DFT results

We ran DFT (r2SCAN) on BaCr5S8 (C2/m) and found that its maximum spin moment within an atomic sphere is 2.90 Bohr magnetons.

We ran DFT (r2SCAN) on Cs2Ag3CeF12 (C2) and found that its maximum spin moment within an atomic sphere is 0.49 Bohr magnetons.

We ran r²SCAN+U on NiPu2O8 (C2/m) and found that its maximum spin moment within an atomic sphere is 1.64 Bohr magnetons.

When WFeB (P-62m) is calculated with DFT (r2SCAN), the maximum spin moment within an atomic sphere is 1.81 Bohr magnetons. Measurements on WFeB (Pnma) find an ordered moment of 0.8 μB (for Fe, 8 K, neutron powder diffraction).